| Crystal | Symmetry | System | Functional | Bulk modulus B [GPa] | measured |
|---|---|---|---|---|---|
| ScAuGe | F$\bar{4}$3m | - | PET-OMAD-S (machine-learned potential) | 109 | - |
| NbMo | Pm$\bar{3}$m | 1 + 1 superlattice | MACE-MPA-0 (machine-learned potential) | 254 | - |
| Ag$_2$SiO$_3$ | Cmcm | - | DFT-PBEsol | 73 | - |
| ordered SrTe$_{0.25}$S$_{0.75}$ | Pm$\bar{3}$m | - | DFT (LDA) | 51 | - |
| AgCuAl | F$\bar{4}$3m | - | DFT-PBEsol | 101 | - |
| TaNbCN | P3m1 | - | DFT-PBEsol | 230 | - |
| BaAlGa | P$\bar{6}$m2 | - | DFT-PBEsol | 40 | - |
| Ge-I | - | at 6 GPa | PET-OMAD-S (machine-learned potential) | 92 | Ge (diamond, Fd-3m) at ambient pressure: bulk modulus = 75 GPa (300 K) |
| rock salt SrO | - | at 3 GPa | DFT-PBEsol | 107 | SrO (rock salt, Fm-3m) at ambient pressure: bulk modulus = 91.21 GPa (single crystal, 298 K, adiabatic, ultrasonic pulse) |
| CaTiO3 | R-3 | - | PET-OMAD-S (machine-learned potential) | 142 | CaTiO3 (perovskite, Pnma): bulk modulus = 177 GPa (isotropic aggregate) |
| TiTaNb$_2$C$_4$ | P4/mmm | - | DFT-PBEsol | 316 | - |
| ordered Sc$_{0.25}$Al$_{0.5}$Ga$_{0.25}$N | R$\bar{3}$m | - | PET-OMAD-S+D3(BJ) (machine-learned potential) | 237 | - |
| rock salt LaS | - | - | MACE-MPA-0 (machine-learned potential) | 81 | bulk modulus = 89 GPa |
| Zn$_4$Se$_3$O | P$\bar{4}$3m | - | DFT-PBEsol | 77 | - |
| BeCdSSe | P3m1 | - | PBEsol+D3(BJ) | 68 | - |
| Cs$_2$GeCl$_6$ | Fm$\bar{3}$m | - | DFT-PBEsol | 12 | - |
| WHfSi | I4mm | - | DFT-PBEsol | 189 | - |
| rhombohedral Sb | R-3m | - | PET-OMAD-S (machine-learned potential) | 38 | bulk modulus = 36.9 GPa (piston displacement) |
| zinc blende CdS | F$\bar{4}$3m | - | DFT-PBEsol | 61 | CdS (wurtzite, P63mc): bulk modulus = 62.6 GPa |
| graphite (C) | P6$_3$/mmc | +1.2% biaxial strain in the (0001) plane | rev-vdW-DF2 | 144 | C (graphite, P63/mmc): bulk modulus = 33.8 GPa (high-pressure compression) |
| MoRuSi | F-43m | - | PET-OMAD-S (machine-learned potential) | 225 | - |
| TaMo$_2$CN$_2$ | P$\bar{6}$m2 | - | DFT-PBEsol | 372 | - |
| body-centered cubic Li | - | at 2 GPa | DFT-PBEsol | 20 | Li (bcc, Im-3m) at ambient pressure: bulk modulus = 11.8 GPa |
| TiNbMoC2 | R3m | - | DFT-r2SCAN | 240 | - |
| NiCu2Al | F-43m | - | DFT-PBEsol | 169 | - |
| HfNiSi | F-43m | - | vdW-DF-cx | 165 | - |
| MgTe | Fm-3m | - | PET-OMAD-S (machine-learned potential) | 53 | - |
| CdSnF$_6$ | R$\bar{3}$ | - | DFT-PBEsol | 15 | - |
| ZnSiN$_2$ | P3m1 | - | DFT-PBEsol | 186 | - |
| antiperovskite Rb3AuO | Pm-3m | - | DFT-PBEsol | 18 | - |
| L10 AuCu | P4/mmm | - | DFT-PBEsol | 175 | AuCu (alloy, Fm-3m): bulk modulus = 163 GPa ((C11+2C12)/3 from measured elastic constants) |
| delafossite CuAlO$_2$ | R$\bar{3}$m | - | DFT-PBEsol | 182 | bulk modulus = 200 GPa (high-pressure X-ray diffraction) |